Computed values

1. orthorhombic germanium selenide, isolated sheet, thickness of 5 layers: DFT-HSE06 E_vac − E_VBM 4.84 eV [expt.: GeSe (orthorhombic (GeS-type, Pnma)): ionisation energy = 5.47 eV (photoemission)]
2. orthorhombic SiP (space group Cmc21), sheet, 1 layer: r2SCAN+D3(BJ) E_vac − E_VBM 6.04 eV